Relaxed structures from a DFT study of interstitial Pd in ZrSiO4 (I41/amd)

They can include metastable forms and reference structures, such as a clean host or a free molecule. Learned potentials proposed many of the starting structures, and made any amorphous part.

A periodic cell (O168PdSi42Zr42, charge +2), relaxed in r2SCAN with forces of up to 0.10 eV/Å left:
253
Lattice="-13.2452 0 5.988 -6.6226 -13.2452 0 3.3113 3.3113 14.9701" pbc="T T T"
O -4.531 -8.272 0.312
Si -3.316 -4.943 0.74
O -6.718 -10.338 1.102
O -6.892 -12.812 1.257
O -9.913 -12.799 1.819
O -3.314 -6.163 1.812
O -3.319 -3.729 1.821
Si -6.811 -11.453 2.233
Si -6.63 -4.946 2.25
Zr -3.355 -1.647 2.257
O -7.838 -8.288 2.669
O -5.402 -8.288 2.65
O -1.238 -1.714 2.664
O -5.425 -1.64 2.677
O -12.029 -11.593 3.305
O -7.849 -4.951 3.323
O -5.408 -4.961 3.319
O -7.874 -11.467 3.4
Zr -9.975 -11.574 3.749
Si -6.612 -8.29 3.737
Zr -9.941 -4.957 3.747
Zr -3.316 -4.948 3.744
Si -6.645 -1.656 3.747
O -9.949 -9.496 4.162
O -9.936 -7.052 4.164
O -3.32 -7.047 4.155
O -3.323 -2.861 4.168
O -10.007 -2.845 4.213
O -3.306 -0.423 4.164
O 0.017 -0.427 4.746
O -13.225 -9.506 4.804
O -6.566 -9.536 4.788
O -13.245 -7.073 4.805
O -6.622 -7.075 4.812
O -6.625 -2.874 4.82
O -6.642 -0.437 4.821
Zr -13.217 -11.589 5.22
Si -9.933 -8.276 5.234
Zr -13.255 -5.012 5.215
Zr -6.624 -4.973 5.237
Si -9.919 -1.606 5.248
Si -3.302 -1.642 5.24
Zr -6.655 -11.607 5.298
O -17.718 -11.471 5.636
O -15.273 -11.476 5.596
O -11.147 -11.593 5.664
O -8.715 -11.602 5.688
O -11.166 -4.979 5.671
O -8.721 -4.976 5.66
O -4.535 -4.961 5.66
O -2.097 -4.964 5.658
O -15.337 -8.271 6.301
O -11.149 -8.281 6.311
O -8.705 -8.298 6.296
O -4.537 -8.263 6.307
O -8.725 -1.71 6.339
O -4.524 -1.644 6.308
O -2.081 -1.635 6.308
O -11.17 -1.475 6.354
Si -16.443 -11.44 6.672
Zr -13.24 -8.299 6.731
Zr -6.62 -8.274 6.736
Si -9.938 -5.01 6.728
Si -3.315 -4.961 6.733
Zr -13.38 -1.802 6.724
Zr -6.593 -1.664 6.731
Si -9.937 -11.598 6.751
O -13.271 -3.808 7.136
O -13.23 -10.38 7.162
O -6.619 -10.384 7.155
O -13.248 -6.221 7.157
O -6.63 -6.188 7.155
O -6.625 -3.75 7.158
O -6.629 0.429 7.165
O 0.008 0.435 7.152
Pd -11.56 0.23 7.586
O -9.625 0.483 7.741
O -9.937 -10.377 7.813
O -16.491 -10.332 7.832
O -9.931 -6.214 7.81
O -3.316 -6.181 7.802
O -9.941 -3.786 7.806
O -3.309 -3.74 7.803
O -3.316 0.429 7.816
Si -13.214 -11.596 8.233
Zr -9.934 -8.3 8.231
Zr -3.317 -8.271 8.22
Zr -16.553 -8.226 8.224
Si -13.249 -5.015 8.237
Si -6.626 -4.97 8.232
Zr -3.292 -1.654 8.238
Si 0.004 1.65 8.241
Zr -9.826 -1.8 8.294
O -5.409 -8.277 8.65
O -14.468 -8.286 8.657
O -12.026 -8.292 8.657
O -7.844 -8.286 8.651
O -12.04 -1.881 8.671
O -7.801 -1.683 8.672
O -5.379 -1.654 8.654
O -1.206 -1.65 8.652
O -18.627 -11.637 9.053
O -14.43 -11.576 9.324
O -12.006 -11.599 9.311
O -14.469 -4.978 9.302
O -12.025 -4.981 9.301
O -7.85 -4.966 9.301
O -5.407 -4.968 9.301
O -1.217 1.65 9.304
O 1.22 1.655 9.31
Si -13.246 -8.289 9.728
Si -6.626 -8.279 9.725
Zr -9.935 -5.013 9.748
Zr -3.31 -4.958 9.72
Si -13.262 -1.714 9.733
Si -6.577 -1.658 9.745
Si 0.013 -1.646 9.726
Zr -3.299 1.649 9.736
Zr -16.451 -11.531 9.768
O -3.312 -7.051 10.143
O -9.94 -0.442 10.102
O -16.564 -9.485 10.16
O -9.934 -9.508 10.156
O -9.938 -7.075 10.154
O -9.878 -2.889 10.172
O -3.306 -2.869 10.152
O -3.303 -0.433 10.157
O -13.247 -9.506 10.804
O -6.624 -9.495 10.801
O -13.247 -7.066 10.798
O -6.629 -7.058 10.798
O -13.289 -2.889 10.842
O -6.602 -2.874 10.812
O -6.608 -0.429 10.801
O 0.01 -0.427 10.798
Si -16.562 -8.256 11.227
Si -9.943 -8.293 11.228
Si -3.313 -8.273 11.203
Zr -13.252 -4.982 11.236
Zr -6.62 -4.965 11.225
Si -3.308 -1.652 11.228
Si -9.928 -1.638 11.223
Zr -6.589 1.657 11.246
Zr 0.003 1.66 11.229
O -17.776 -11.592 11.587
O -15.344 -11.582 11.646
O -11.152 -4.966 11.645
O -8.715 -4.982 11.649
O -4.531 -4.947 11.64
O -2.088 -4.942 11.638
O -4.523 1.658 11.654
O -2.086 1.662 11.654
O 2.09 1.677 11.67
O -15.341 -8.267 12.291
O -11.162 -8.281 12.297
O -8.724 -8.278 12.298
O -4.53 -8.267 12.288
O -11.158 -1.648 12.274
O -8.711 -1.618 12.293
O -4.529 -1.646 12.302
O -2.091 -1.647 12.3
Si -16.582 -11.585 12.711
Zr -13.251 -8.279 12.72
Zr -6.648 -8.271 12.71
Si -9.934 -4.962 12.723
Si -3.309 -4.933 12.703
Zr -13.24 -1.676 12.727
Zr -6.62 -1.651 12.733
Zr -0.004 -1.644 12.715
Si -3.305 1.666 12.726
O -13.252 -10.369 13.149
O -13.247 -6.188 13.143
O -6.616 -6.182 13.146
O -6.631 -3.74 13.146
O -6.627 0.444 13.149
O -0.023 0.445 13.145
O -6.638 -10.358 13.152
O -13.239 -3.751 13.155
O -16.586 -10.364 13.776
O -9.942 -10.361 13.795
O -9.939 -6.179 13.794
O -3.311 -6.162 13.766
O -9.929 -3.734 13.785
O -3.31 -3.726 13.792
O -9.962 0.443 13.78
O -3.315 0.449 13.8
Zr -3.352 -8.222 14.137
Zr -9.945 -8.27 14.215
Si -13.243 -4.972 14.222
Si -6.624 -4.959 14.216
Zr -9.928 -1.646 14.216
Zr -3.314 -1.629 14.219
Si -6.638 1.66 14.225
Si -0.049 1.663 14.211
O -14.474 -8.28 14.634
O -12.032 -8.276 14.64
O -7.849 -8.274 14.64
O -5.41 -8.273 14.625
O -12.018 -1.649 14.635
O -1.226 -1.637 14.644
O -7.843 -1.638 14.65
O -5.405 -1.638 14.652
O -14.465 -4.966 15.288
O -12.023 -4.967 15.291
O -7.84 -4.961 15.291
O -5.401 -4.946 15.287
O 1.173 1.636 15.288
O -7.859 1.659 15.295
O -5.422 1.663 15.301
O -1.249 1.672 15.299
Si -13.255 -8.275 15.703
Si -6.631 -8.271 15.708
Zr -9.933 -4.958 15.71
Zr -3.316 -4.91 15.701
Si -6.625 -1.637 15.725
Zr -9.944 1.663 15.717
Zr -3.339 1.666 15.716
O -16.563 -9.494 16.128
O -9.937 -9.495 16.133
O -9.926 -7.052 16.131
O -9.932 -2.865 16.134
O -3.317 -2.854 16.146
O -9.932 -0.421 16.142
O -3.318 -0.418 16.148
O -13.259 -9.49 16.784
O -13.254 -7.053 16.775
O -6.613 -7.054 16.783
O -13.238 -2.864 16.784
O -6.622 -2.859 16.796
O -6.63 -0.421 16.808
Si -9.936 -8.273 17.194
Zr -6.622 -4.953 17.207
Zr -13.242 -4.946 17.2
Si -9.934 -1.647 17.207
Zr -6.641 1.669 17.219
O -11.15 -4.968 17.631
O -8.709 -4.966 17.629
O -8.718 1.69 17.658
O -4.557 1.654 17.651
O -15.35 -8.277 18.282
O -11.149 -8.274 18.262
O -11.151 -1.654 18.284
O -8.72 -1.654 18.288
Zr -13.229 -8.237 18.663
Si -9.929 -4.978 18.698
Si -9.936 1.682 18.727
O -13.241 -6.156 19.108
O -13.244 -3.724 19.13
O -6.589 2.926 19.162
O -9.94 0.442 19.794
O -9.939 2.884 19.834
Si -13.244 -4.945 20.195
O -12.028 -1.64 20.628

A periodic cell (O168PdSi42Zr42, charge +4), relaxed in r2SCAN:
253
Lattice="-13.2452 0 5.988 -6.6226 -13.2452 0 3.3113 3.3113 14.9701" pbc="T T T"
O -4.531 -8.316 0.34
Si -3.307 -4.951 0.745
O -6.796 -10.35 1.096
O -6.903 -12.839 1.223
O -9.906 -12.814 1.819
O -3.304 -6.171 1.818
O -3.314 -3.733 1.822
Si -6.838 -11.464 2.217
Si -6.625 -4.948 2.257
Zr -3.385 -1.66 2.267
O -1.21 -1.705 2.638
O -7.842 -8.293 2.678
O -5.404 -8.316 2.656
O -5.432 -1.641 2.684
O -12.022 -11.607 3.309
O -7.843 -4.954 3.333
O -5.402 -4.964 3.326
O -7.847 -11.491 3.418
Si -6.615 -8.295 3.743
Zr -3.313 -4.954 3.749
Si -6.654 -1.66 3.75
Zr -9.976 -11.579 3.756
Zr -9.933 -4.979 3.754
O -9.95 -9.509 4.166
O -9.938 -7.064 4.17
O -3.324 -7.051 4.159
O -3.311 -2.861 4.159
O -10.012 -2.845 4.223
O -3.284 -0.428 4.161
O -13.235 -9.527 4.809
O -6.558 -9.548 4.787
O -13.251 -7.095 4.809
O -6.621 -7.082 4.82
O -6.619 -2.874 4.826
O -6.65 -0.439 4.823
O -0.023 -0.366 4.778
Zr -13.209 -11.596 5.222
Si -9.936 -8.288 5.239
Zr -13.245 -5.045 5.208
Zr -6.616 -4.978 5.241
Si -9.898 -1.604 5.238
Si -3.277 -1.648 5.238
Zr -6.696 -11.574 5.364
O -15.336 -11.496 5.562
O -11.163 -11.612 5.67
O -8.74 -11.595 5.697
O -11.164 -4.989 5.671
O -8.717 -4.972 5.669
O -4.526 -4.965 5.663
O -2.088 -4.953 5.653
O -17.845 -11.737 6.084
O -15.341 -8.3 6.303
O -11.154 -8.294 6.313
O -8.706 -8.31 6.299
O -4.544 -8.258 6.32
O -8.721 -1.708 6.346
O -2.048 -1.659 6.294
O -4.5 -1.642 6.302
O -11.202 -1.483 6.32
Zr -13.479 -1.844 6.643
Zr -13.243 -8.304 6.737
Si -9.937 -5.018 6.73
Si -3.304 -4.964 6.735
Zr -6.545 -1.676 6.721
Si -9.958 -11.608 6.764
Si -16.343 -11.466 6.763
Zr -6.623 -8.257 6.751
O -13.252 -6.215 7.15
O -13.261 -10.399 7.162
O -6.636 -10.375 7.182
O -6.629 -6.183 7.161
O -13.215 -3.781 7.166
O -6.612 -3.746 7.163
O -6.656 0.418 7.163
O 0 0.442 7.18
Pd -11.59 0.129 7.485
O -9.953 -10.387 7.819
O -9.926 -6.216 7.814
O -3.307 -6.183 7.809
O -9.962 -3.779 7.803
O -3.302 -3.743 7.804
O -9.655 0.403 7.759
O -3.313 0.415 7.819
O -16.385 -10.353 7.886
Si -13.214 -11.612 8.24
Zr -9.936 -8.31 8.23
Zr -3.317 -8.268 8.232
Zr -16.549 -8.219 8.237
Si -13.239 -5.018 8.239
Si -6.619 -4.966 8.239
Zr -3.262 -1.667 8.245
Zr -9.695 -1.843 8.332
Si -0.004 1.654 8.268
O -14.47 -8.279 8.658
O -12.031 -8.298 8.652
O -7.844 -8.282 8.653
O -5.404 -8.271 8.666
O -7.743 -1.698 8.686
O -5.343 -1.651 8.652
O -1.186 -1.661 8.654
O -11.974 -1.484 8.651
O -18.582 -11.737 8.886
O -14.434 -11.62 9.332
O -12.008 -11.607 9.309
O -14.461 -4.969 9.3
O -12.013 -4.99 9.297
O -5.402 -4.978 9.31
O -7.849 -4.948 9.301
O -1.225 1.647 9.323
O 1.216 1.661 9.324
Si -13.247 -8.288 9.728
Si -6.629 -8.279 9.73
Zr -3.307 -4.963 9.724
Si 0.028 -1.654 9.733
Si -13.277 -1.603 9.734
Zr -3.304 1.637 9.746
Zr -16.427 -11.531 9.821
Zr -9.926 -5.043 9.757
Si -6.513 -1.662 9.765
O -9.891 -0.445 10.117
O -16.583 -9.49 10.177
O -9.939 -9.519 10.153
O -9.941 -7.088 10.152
O -3.269 -7.057 10.169
O -9.888 -2.888 10.173
O -3.294 -2.879 10.158
O -3.287 -0.445 10.165
O -13.164 -2.844 10.749
O -13.259 -9.511 10.798
O -6.632 -9.497 10.806
O -13.245 -7.062 10.794
O -6.641 -7.061 10.805
O -6.566 -2.881 10.82
O -6.581 -0.434 10.812
O 0.021 -0.439 10.807
Si -16.573 -8.253 11.239
Si -9.954 -8.307 11.224
Si -3.278 -8.278 11.229
Zr -13.24 -4.977 11.216
Zr -6.612 -4.97 11.234
Si -3.294 -1.664 11.236
Si -9.91 -1.639 11.238
Zr -0.013 1.651 11.233
Zr -6.579 1.652 11.257
O -17.788 -11.6 11.583
O -11.146 -4.972 11.64
O -8.711 -4.99 11.648
O -2.08 -4.95 11.642
O -15.35 -11.574 11.668
O -4.523 -4.964 11.652
O -4.527 1.647 11.655
O -2.095 1.655 11.662
O 2.081 1.672 11.66
O -15.348 -8.27 12.295
O -11.171 -8.29 12.29
O -8.736 -8.288 12.297
O -4.529 -8.267 12.285
O -4.514 -1.657 12.311
O -2.078 -1.666 12.31
O -11.146 -1.628 12.277
O -8.694 -1.637 12.302
Si -16.599 -11.586 12.725
Zr -13.257 -8.275 12.709
Zr -6.679 -8.277 12.697
Si -9.93 -4.968 12.723
Si -3.298 -4.943 12.71
Zr -13.215 -1.668 12.739
Zr -6.601 -1.663 12.745
Zr 0 -1.667 12.725
Si -3.313 1.655 12.732
O -13.253 -10.372 13.149
O -6.66 -10.367 13.149
O -13.246 -6.18 13.132
O -6.629 -3.753 13.15
O -13.235 -3.744 13.122
O -0.047 0.429 13.144
O -6.614 -6.198 13.155
O -6.63 0.439 13.15
O -16.608 -10.364 13.787
O -9.958 -10.37 13.798
O -9.94 -6.184 13.794
O -3.29 -6.18 13.772
O -9.928 -3.739 13.783
O -3.299 -3.743 13.806
O -9.971 0.439 13.787
O -3.32 0.438 13.805
Zr -3.449 -8.217 14.131
Zr -9.955 -8.276 14.207
Si -13.241 -4.962 14.206
Si -6.625 -4.97 14.222
Zr -9.913 -1.657 14.227
Zr -3.304 -1.64 14.225
Si -6.646 1.656 14.222
Si -0.105 1.651 14.196
O -14.474 -8.281 14.624
O -12.031 -8.276 14.627
O -7.868 -8.286 14.641
O -5.441 -8.302 14.621
O -12.006 -1.658 14.638
O -1.214 -1.659 14.649
O -7.833 -1.646 14.659
O -5.395 -1.649 14.66
O -14.458 -4.956 15.282
O -12.025 -4.957 15.283
O -7.84 -4.972 15.298
O -5.402 -4.958 15.292
O 1.125 1.619 15.274
O -7.865 1.654 15.296
O -5.435 1.652 15.305
O -1.277 1.667 15.307
Si -13.253 -8.28 15.679
Si -6.662 -8.285 15.713
Zr -9.934 -4.967 15.708
Zr -3.324 -4.904 15.713
Si -6.615 -1.651 15.732
Zr -9.95 1.657 15.72
Zr -3.358 1.657 15.716
O -9.938 -9.506 16.132
O -9.921 -7.06 16.128
O -9.927 -2.876 16.138
O -16.527 -9.499 16.154
O -3.309 -2.861 16.157
O -9.927 -0.429 16.152
O -3.313 -0.423 16.153
O -13.252 -9.494 16.769
O -13.244 -7.065 16.766
O -6.613 -7.072 16.789
O -13.229 -2.874 16.792
O -6.614 -2.87 16.806
O -6.625 -0.433 16.817
Si -9.915 -8.281 17.183
Zr -6.63 -4.96 17.212
Zr -13.249 -4.946 17.193
Si -9.93 -1.66 17.211
Zr -6.648 1.643 17.204
O -11.168 -5.005 17.642
O -8.718 -4.98 17.634
O -4.571 1.649 17.662
O -8.715 1.682 17.665
O -11.134 -8.282 18.252
O -11.147 -1.679 18.29
O -8.715 -1.666 18.296
O -15.334 -8.292 18.358
Zr -13.179 -8.263 18.583
Si -9.938 -5 18.7
Si -9.948 1.672 18.709
O -13.243 -3.772 19.133
O -13.315 -6.241 19.165
O -6.597 2.943 19.173
O -9.972 0.421 19.771
O -9.972 2.865 19.829
Si -13.257 -4.986 20.206
O -12.012 -1.637 20.639

A periodic cell (O168PdSi42Zr42), relaxed in r2SCAN:
253
Lattice="-13.2452 0 5.988 -6.6226 -13.2452 0 3.3113 3.3113 14.9701" pbc="T T T"
O -4.53 -8.268 0.314
Si -3.314 -4.956 0.746
O -6.988 -12.752 1.191
O -6.633 -10.335 1.157
O -9.933 -12.803 1.81
O -3.312 -6.175 1.82
O -3.313 -3.739 1.821
Si -6.621 -4.954 2.246
Zr -3.326 -1.647 2.245
Si -6.662 -11.506 2.281
O -7.842 -8.268 2.672
O -5.405 -8.268 2.68
O -1.229 -1.692 2.666
O -5.407 -1.647 2.672
O -12.023 -11.588 3.312
O -7.842 -4.961 3.316
O -5.402 -4.954 3.318
O -7.872 -11.519 3.36
O -5.471 -11.375 3.427
Zr -9.941 -11.583 3.75
Zr -9.93 -4.973 3.735
Zr -3.314 -4.957 3.744
Si -6.626 -1.648 3.744
Si -6.627 -8.261 3.752
O -9.892 -2.887 4.133
O -9.941 -9.495 4.169
O -9.937 -7.059 4.17
O -3.315 -7.048 4.171
O -3.313 -2.87 4.169
O -3.309 -0.432 4.163
O -13.238 -9.499 4.808
O -13.245 -7.065 4.811
O -6.622 -7.033 4.814
O -6.621 -2.869 4.813
O -6.625 -0.432 4.82
O 0.023 -0.437 4.772
O -6.658 -9.453 4.855
Zr -13.238 -11.587 5.231
Si -9.939 -8.279 5.243
Zr -13.251 -4.992 5.231
Zr -6.621 -4.957 5.243
Si -9.923 -1.7 5.237
Si -3.308 -1.649 5.238
Zr -6.631 -11.563 5.256
O -15.307 -11.521 5.623
O -17.708 -11.362 5.555
O -11.157 -11.591 5.669
O -8.721 -11.593 5.676
O -11.156 -4.969 5.67
O -8.714 -4.978 5.662
O -4.532 -4.96 5.666
O -2.093 -4.967 5.667
O -15.337 -8.272 6.309
O -11.16 -8.287 6.313
O -8.724 -8.273 6.32
O -4.533 -8.269 6.317
O -11.146 -1.879 6.293
O -8.707 -1.691 6.317
O -4.527 -1.651 6.31
O -2.089 -1.641 6.31
Si -9.939 -11.594 6.743
Si -16.516 -11.503 6.702
Zr -13.248 -8.291 6.737
Zr -6.63 -8.268 6.742
Si -9.931 -4.996 6.734
Si -3.313 -4.964 6.739
Zr -13.311 -1.753 6.718
Zr -6.609 -1.651 6.738
O -13.291 -3.801 7.136
O -13.245 -10.372 7.165
O -6.621 -10.367 7.171
O -13.243 -6.214 7.165
O -6.625 -6.181 7.163
O -6.62 -3.743 7.164
O -6.623 0.436 7.173
O 0.005 0.434 7.16
Pd -11.585 0.17 7.474
O -9.936 -10.374 7.814
O -16.545 -10.334 7.828
O -9.942 -6.212 7.808
O -3.313 -6.183 7.811
O -9.889 -3.8 7.836
O -3.307 -3.743 7.809
O -3.314 0.433 7.814
O -9.565 0.497 7.796
Si -13.241 -11.587 8.243
Zr -16.559 -8.257 8.24
Zr -9.938 -8.29 8.236
Zr -3.316 -8.276 8.236
Si -13.251 -4.997 8.237
Si -6.62 -4.963 8.236
Zr -3.301 -1.654 8.234
Si 0.003 1.652 8.235
Zr -9.87 -1.751 8.254
O -14.468 -8.279 8.664
O -12.027 -8.289 8.664
O -7.847 -8.276 8.663
O -5.406 -8.274 8.66
O -12.034 -1.875 8.677
O -7.811 -1.683 8.665
O -5.383 -1.653 8.661
O -1.212 -1.651 8.655
O -12.014 -11.592 9.306
O -14.437 -11.544 9.345
O -14.467 -4.979 9.31
O -12.026 -4.971 9.302
O -7.837 -4.976 9.313
O -5.399 -4.962 9.305
O -1.217 1.652 9.307
O 1.222 1.653 9.307
Zr -16.538 -11.563 9.743
Si -13.247 -8.281 9.735
Si -6.625 -8.277 9.731
Zr -9.93 -4.992 9.738
Zr -3.309 -4.965 9.73
Si -13.257 -1.699 9.734
Si -6.594 -1.658 9.738
Si 0.008 -1.65 9.727
Zr -3.308 1.652 9.733
O -9.958 -0.444 10.122
O -16.545 -9.487 10.169
O -9.935 -9.504 10.161
O -9.939 -7.067 10.159
O -3.317 -7.057 10.156
O -9.892 -2.888 10.168
O -3.304 -2.873 10.156
O -3.303 -0.435 10.157
O -13.24 -9.492 10.816
O -6.624 -9.496 10.803
O -13.246 -7.059 10.805
O -6.621 -7.058 10.805
O -13.287 -2.888 10.837
O -6.606 -2.874 10.81
O -6.613 -0.432 10.801
O 0.009 -0.43 10.798
Zr -13.236 -11.583 11.232
Si -16.558 -8.264 11.235
Si -9.94 -8.285 11.232
Si -3.315 -8.28 11.224
Zr -13.25 -4.973 11.236
Zr -6.621 -4.966 11.228
Si -3.307 -1.654 11.228
Si -9.931 -1.647 11.22
Zr 0 1.661 11.226
O -15.339 -11.593 11.65
O -4.531 -4.956 11.647
O -2.091 -4.959 11.65
O -17.771 -11.602 11.663
O -11.154 -4.965 11.651
O -8.714 -4.976 11.653
O -4.528 1.656 11.653
O -2.09 1.66 11.654
O 2.09 1.68 11.66
O -15.339 -8.265 12.306
O -11.158 -8.277 12.303
O -8.72 -8.277 12.302
O -4.531 -8.28 12.305
O -11.152 -1.66 12.289
O -2.089 -1.65 12.301
O -8.712 -1.63 12.292
O -4.528 -1.65 12.299
Zr -13.249 -8.279 12.73
Zr -6.633 -8.269 12.724
Si -9.934 -4.965 12.724
Si -3.312 -4.953 12.718
Zr -13.242 -1.654 12.721
Zr -6.619 -1.652 12.724
Zr -0.001 -1.649 12.719
Si -9.932 1.654 12.731
Si -3.311 1.66 12.725
O -6.629 -6.175 13.142
O -6.625 -3.741 13.148
O -0.016 0.441 13.141
O -13.251 -10.369 13.154
O -6.631 -10.363 13.152
O -13.245 -6.186 13.151
O -13.241 -3.746 13.157
O -6.626 0.438 13.153
O -16.553 -10.369 13.798
O -9.941 -10.366 13.795
O -9.939 -6.183 13.797
O -3.327 -6.174 13.786
O -9.929 -3.742 13.791
O -3.31 -3.735 13.793
O -9.926 0.437 13.805
O -3.315 0.441 13.797
Zr -9.939 -8.275 14.221
Zr -3.33 -8.251 14.21
Si -13.244 -4.966 14.225
Si -6.622 -4.96 14.22
Zr -9.931 -1.653 14.218
Zr -3.31 -1.645 14.221
Si -6.628 1.656 14.226
Si -0.028 1.657 14.214
O -14.47 -8.282 14.649
O -12.03 -8.28 14.649
O -7.855 -8.275 14.646
O -5.431 -8.229 14.61
O -12.019 -1.652 14.642
O -7.842 -1.66 14.642
O -5.402 -1.655 14.644
O -1.223 -1.64 14.647
O -14.465 -4.967 15.294
O -12.022 -4.966 15.293
O -7.841 -4.963 15.292
O -5.402 -4.956 15.291
O 1.188 1.631 15.289
O -7.846 1.657 15.3
O -5.408 1.658 15.297
O -1.239 1.662 15.292
Si -13.25 -8.282 15.72
Si -6.628 -8.268 15.711
Zr -9.931 -4.963 15.715
Zr -3.308 -4.945 15.713
Si -6.623 -1.655 15.714
Zr -9.935 1.659 15.723
Zr -3.321 1.664 15.719
O -16.567 -9.498 16.139
O -9.932 -9.494 16.137
O -9.931 -7.054 16.14
O -9.926 -2.871 16.136
O -3.308 -2.862 16.144
O -9.935 -0.431 16.147
O -3.316 -0.424 16.145
O -13.25 -9.501 16.794
O -13.249 -7.057 16.784
O -6.624 -7.053 16.787
O -13.242 -2.869 16.786
O -6.621 -2.873 16.79
O -6.629 -0.435 16.781
Si -9.93 -8.275 17.209
Zr -13.24 -4.957 17.211
Zr -6.62 -4.967 17.214
Si -9.932 -1.655 17.213
Zr -6.625 1.657 17.22
O -11.144 -4.955 17.629
O -8.709 -4.964 17.636
O -4.534 1.674 17.642
O -8.715 1.651 17.652
O -15.344 -8.291 18.28
O -11.147 -8.281 18.276
O -11.153 -1.666 18.283
O -8.714 -1.656 18.289
Zr -13.237 -8.252 18.697
Si -9.93 -4.97 18.706
Si -9.936 1.665 18.721
O -13.207 -6.142 19.096
O -13.249 -3.723 19.137
O -6.648 2.875 19.183
O -9.978 0.423 19.773
O -9.911 2.868 19.818
Si -13.241 -4.95 20.201
O -12.031 -1.657 20.628
